DFT results

Q: What does GW (G0W0@PBE) give for AlScYN3 in P3m1?
A: The calculated E_gap is 1.1 eV.

Task: estimate the HSE06@PBE result for a sheet of Ga2SeS.
Answer: calculated E_gap 3.2 eV

Q: What does DFT-PBE give for Ag3Zn3AsP2 in P-6?
A: The calculated E_gap is 0.0 eV.

Task: estimate the DFT-PBEsol result for indium vanadate (InVO4) in Cmmm.
Answer: calculated E_gap 0.6 eV

Task: estimate the HSE06@PBE result for ordered ZnS0.6Te0.4 in C2.
Answer: calculated E_gap 2.5 eV

Q: What does HSE06@PBE give for TlSbTe2 in R-3m?
A: The calculated E_gap is 0.4 eV.

Task: estimate the r²SCAN+D3(BJ) result for ZrHfSe2Te2 in P2/m.
Answer: calculated E_gap 0.0 eV

Task: estimate the DFT (LDA) result for Ge2Mn2O5 in P-3m1.
Answer: calculated E_gap 0.0 eV

Q: What does rSCAN give for wurtzite aluminum arsenide?
A: The calculated E_gap is 2.1 eV.
Measurements on AlAs (F-43m) find a band gap of 2.16 eV (298 K).

Task: estimate the DFT-PBE result for Si3As4 in P-43m.
Answer: calculated E_gap 0.4 eV

Task: estimate the HSE06@PBE result for ordered ZnS0.5Te0.5 in P3m1.
Answer: calculated E_gap 1.1 eV
In experiments on ZnS0.5Te0.5 (alloy), the band gap is 2.36 eV.

Task: estimate the PBE0@PBE result for Hf2BiNaO6 in P4/mmm (pressurized to 10 GPa).
Answer: calculated E_gap 4.4 eV

Q: What does revPBE give for Al2CoRu in I4/mmm (uniaxial strain ε = +2% along [100])?
A: The calculated E_gap is 0.0 eV.

Q: What does WC give for molybdenum phosphide (MoP) in P63/mmc (hexagonal wurtzite as starting point)?
A: The calculated E_gap is 0.0 eV.
Experimentally, MoP (P-6m2) has a band gap of 0 eV (a metal, no gap).

Task: estimate the PW91 result for TaSbO5 in I4mm.
Answer: calculated E_gap 1.9 eV

Task: estimate the HSE06@PBE result for In3GaSe4 in P3m1 (-3% biaxial strain in the (0001) plane).
Answer: calculated E_gap 1.6 eV

Q: What does DFT-HSE06 give for Ge5C3 in Amm2 (pressurized to 10 GPa)?
A: The calculated E_gap is 0.0 eV.

Q: What does HSE06+D3(BJ) give for SnHfO4 in P-421m?
A: The calculated E_gap is 4.4 eV.

Q: What does PBEsol0 give for yttrium orthoaluminate (YAlO3) in R-3c?
A: The calculated E_gap is 7.4 eV.

Q: What does PW91 give for Cd2AsCl in P3m1 (+2.4% biaxial strain in the (0001) plane)?
A: The calculated E_gap is 0.0 eV.

Q: What does DFT-r2SCAN give for filled skutterudite Ru4CeP12?
A: The calculated E_gap is 0.3 eV.
Experiment gives Ru4CeP12 (Im-3) a band gap of 0.08 eV (filled skutterudite, NMR).

Task: estimate the PBE+D3(BJ) result for berlinite (AlPO4) in P3221.
Answer: calculated E_gap 5.8 eV
As measured, AlPO4 (phase not stated) has an optical gap of 8.1 eV.

Q: What does WC give for NaLaTi2O6 in I-42m?
A: The calculated E_gap is 2.1 eV.

Q: What does DFT-PBE give for CrRb2F6 in Fm-3m ((001) in-plane biaxial strain of +3%)?
A: The calculated E_gap is 0.0 eV.